Calculated properties

We ran r²SCAN on rhombohedral MnRh2Si (space group #166) and found that its bulk elastic modulus is 207 GPa.
We ran r2SCAN+rVV10 on MgSiO2(OH)2 (space group P21/c) and found that its bulk elastic modulus is 197 GPa.
When tetragonal AlMoO9P2 (space group #130) is calculated with r2SCAN+U, the bulk elastic modulus is 33 GPa.
We ran r²SCAN on cubic LiPd2Zn (space group #225) (no spin) and found that its bulk elastic modulus is 125 GPa.
We ran r²SCAN on orthorhombic AuCuGd2Ge2 (space group #31) and found that its bulk elastic modulus is 89 GPa.
When LiCaN (space group P63/mmc) is calculated with r²SCAN, the bulk elastic modulus is 88 GPa.
We ran r²SCAN on CaMn2Bi2 (space group P-3m1) and found that its bulk elastic modulus is 42 GPa. In the lab, CaMn2Bi2 (P-3m1) shows a bulk modulus of 38.6 GPa (trigonal La2O3-type, single crystal, 296 K, single-crystal XRD compression curve).
When tetragonal LuNiP (space group #109) is calculated with r²SCAN, the bulk elastic modulus is 143 GPa.
When MoPt2Zn (space group P4/mmm) is calculated with r²SCAN, the bulk elastic modulus is 234 GPa.
We ran r2SCAN+rVV10 on emplectite (BiCuS2) and found that its bulk elastic modulus is 61 GPa.
We ran r2SCAN+rVV10 on monoclinic GeTe2Tl (space group #12) and found that its bulk elastic modulus is 22 GPa.
When Li2O4W(IV) is calculated with r²SCAN, the bulk elastic modulus is 79 GPa.